Simulation summary

Within r2SCAN0, ordered Sc0.75Al0.25N in No. 47 is found to have a calculated Eg^dir of 2.357 eV.

Within HSE06@PBE, AlB5N3As3 in No. 5 is found to have a calculated Eg^dir of 2.261 eV.

Mg3SSe2 in No. 187 was studied in HSE06@PBE, where its calculated Eg^dir equals 2.751 eV.

Within DFT-r2SCAN, Ba2TiSnO6 in No. 25 (uniaxial [001] strain of -0.8%) is found to have a calculated Eg^dir of 3.103 eV.

ordered WS0.75Se1.25 in No. 156 was studied in GFN1-xTB (tight binding), where its calculated Eg^dir equals 1.566 eV.

GaAlO3 in No. 167 was studied in PBE+D3(BJ), where its calculated Eg^dir equals 3.119 eV. Measurements on GaAlO3 (alloy, R-3c) find a band gap of 6.45 eV (film, XPS energy-loss onset).

CuAu-ordered Ga0.5In0.5P in No. 115 was studied in PBE0, where its calculated Eg^dir equals 2.546 eV. When Ga0.5In0.5P (alloy, F-43m) is measured, the band gap is 1.9 eV (298 K, direct, random alloy (disordered Ga/In)).

Within HSE06@PBE, LaBiAl2O6 in No. 155 is found to have a calculated Eg^dir of 4.057 eV.

Within PBE0@PBE, SnPtS2Se2 in No. 156 is found to have a calculated Eg^dir of 2.190 eV.

Within DFT-HSE06, MoSeTe in No. 187 ((0001) plane strained biaxially by +1%) is found to have a calculated Eg^dir of 0.937 eV.

Within DFT-PBEsol, K4Cl3Br in R-3m (+1% biaxial strain in the (0001) plane) is found to have a calculated Eg^dir of 4.553 eV.

Within DFT-HSE06, CsI in Fm-3m is found to have a calculated Eg^dir of 4.890 eV. Measurements on CsI (Pm-3m) find a band gap of 6.0 eV.

sodium carbide in No. 142 was studied in HSE06@PBE, where its calculated Eg^dir equals 4.732 eV.

bismuth tellurobromide in No. 62 was studied in rVV10, where its calculated Eg^dir equals 1.151 eV. As measured, BiTeBr (P3m1) has a smallest direct gap of 0.5 eV (295 K, absorption edge).

A two-dimensional crystal of antimony triselenide was studied in HSE06@PBE, where its calculated Eg^dir equals 1.305 eV.

Within GW (G0W0 from PBE), Ga2InP3 in No. 156 ((0001) plane strained biaxially by -0.75%) is found to have a calculated Eg^dir of 1.714 eV.